Computed values

| crystal | space group | experiment | functional | remark | average volume per atom [A^3/atom] |
|---|---|---|---|---|---|
| NaGe3P3 | Pmc21 | volume = 22.51 Å³/atom (93 K, diffraction) | DFT-LDA | - | 21 |
| Cd2Re2O7 | Fd-3m | volume = 12.13 Å³/atom (diffraction) | r2SCAN+D3 | - | 12 |
| zincblende aluminium arsenide | - | volume = 22.67 Å³/atom (diffraction) | BLYP | - | 24 |
| KAg2SbS4 | I-42m | volume = 25.01 Å³/atom (diffraction) | PBE+D3 | - | 25 |
| LaIr3 | R-3m | - | r2SCAN0 | - | 18 |
| manganese(II) aluminate spinel | Fd-3m | - | HSE06+D3 | D3 may have made this false | 10 |
| triclinic cupric tungstate | - | volume = 11.10 Å³/atom (diffraction) | B3LYP | - | 12 |
| neodymium ditelluride (NdTe2) | P4/nmm | volume = 29.30 Å³/atom (diffraction) | r2SCAN0 | - | 31 |
| AuI | P42/ncm | volume = 32.48 Å³/atom (diffraction) | B3LYP | it relaxed far from the starting structure | 81 |
| chalcopyrite CdSnP2 | I-42d | - | HSE06 hybrid DFT | - | 25 |
| BaMn2P2 | I4/mmm | volume = 21.29 Å³/atom (diffraction) | vdW-DF-cx | - | 18 |
| sphalerite-type copper monofluoride | - | - | PET-MAD (a learned potential that was trained on r2SCAN), at its own relaxed structure and not DFT's | - | 14 |
| fcc metallic silver | - | volume = 16.87 Å³/atom (diffraction) | PBE0 | - | 18 |
| CsCl-type ZrIr | - | volume = 18.26 Å³/atom (diffraction) | r2SCAN meta-GGA | - | 18 |
| Sr2SnS3F2 | Pnma | volume = 20.79 Å³/atom (diffraction) | DFT (PBEsol) | - | 20 |
| Li2In2SiSe6 | Cc | volume = 25.07 Å³/atom (296 K, diffraction) | r2SCAN+D3 | - | 25 |